Simulation summary

Formula, Space group, Case, Method, Result, measured
Ba2Sr2Ti2Te7Se, P1, at 4 GPa, r2SCANh, theoretical minimum direct band gap 1.398 eV, -
ordered In0.5Ga0.5S0.75Se0.25, R3m, -, r2SCAN+rVV10, theoretical minimum direct band gap 1.242 eV, -
chalcopyrite CuInS2, I-42d, +3% biaxial strain in the (001) plane, HSEsol, theoretical minimum direct band gap 0.986 eV, "unstrained CuInS2 (chalcopyrite, I-42d): band gap = 1.5 eV"
CsRb3Cl8, Cm, -, HSE, theoretical minimum direct band gap 3.361 eV, -
ordered In0.8Al0.2N, R3m, "-4.5% uniaxial strain along [1-100], other dimensions held", HISS, theoretical minimum direct band gap 1.770 eV; elastic strain energy 25.99 meV/atom; uniaxial tensile stress (negative in compression) -13.29 GPa, -
ordered Sr0.8Ba0.2Te, I4/mmm, -, r²SCAN, theoretical minimum direct band gap 2.082 eV, -
Bi4MgO8, P-1, -, HISS, theoretical minimum direct band gap 2.803 eV, -
ordered Mg0.25Zn0.75O, I4/mmm, -, TASK, theoretical minimum direct band gap 4.320 eV, "Mg0.25Zn0.75O (alloy, P63mc): band gap = 3.83 eV (film, optical absorption)"